Simulation summary

Calculations on powellite (calcium molybdate) with r²SCAN0 yield a highest Γ phonon frequency (with NAC) of 962 cm^-1.

Calculations on monoclinic sodium antimony disulfide [C2/c] with SCAN yield a formation energy from the elements of -0.8 eV atom⁻¹.

Calculations on hcp cadmium metal with vdW-DF3-opt2 yield an orientation-averaged shear modulus G of 19.9 GPa, an orientation-averaged Young's modulus of 52.5 GPa, an isotropic transverse contraction ratio of 0.322, a c11 of 109 GPa, a c12 of 51.0 GPa and a c13 of 30.9 GPa. When Cd (P63/mmc) is measured, the shear modulus is 24 GPa (polycrystal, 298 K), the Young's modulus is 49.9 GPa (isotropic), the Poisson's ratio is 0.3 (polycrystal, 295 K), the C11 is 121.2 GPa (single crystal), the C12 is 41 GPa (hcp (Mg type), single crystal) and the C13 is 39.9 GPa (hcp, single crystal, 300 K, adiabatic).

With rVV10, we obtain for zinc-blende CdS [F-43m] a volume of 26 Å³/atom. As measured, it has a volume of 24.81 Å³/atom (diffraction).

With rVV10, we obtain for ZrW2O8 [P213] a compression modulus of 92 GPa. Measurements on it find a bulk modulus of 72.5 GPa (cubic).

With AM05, we obtain for cubic BaSnO3 [Pm-3m] an orientation-averaged shear modulus G of 95.4 GPa, an orientation-averaged Young's modulus of 235 GPa, an isotropic transverse contraction ratio of 0.234, a c11 of 277 GPa, a c12 of 82.7 GPa and a c13 of 82.7 GPa. Experiment gives it a shear modulus of 99.9 GPa (ceramic, 298 K, 95% dense), a Young's modulus of 244 GPa (cubic, ceramic, 298 K, about 95% dense) and a Poisson's ratio of 0.22 (cubic, ceramic).

Calculations on mullite-type BiMn2O5 with r²SCANh yield a unit-cell parameter a of 7.551 Å, a unit-cell parameter b of 8.522 Å and a c-axis lattice parameter of 5.726 Å. In experiments on BiMn2O5 (Pbam), a = 7.53, b = 8.528, c = 5.754 Å (orthorhombic Pbam, phase P1 (magnetic ground state), 10 K, synchrotron powder XRD, on the paper's own axes).

With r²SCAN0, we obtain for selenium(IV) oxide [P4_2/mbc] a volume of 15 Å³/atom. When it is measured, the volume is 14.65 Å³/atom (173 K, diffraction).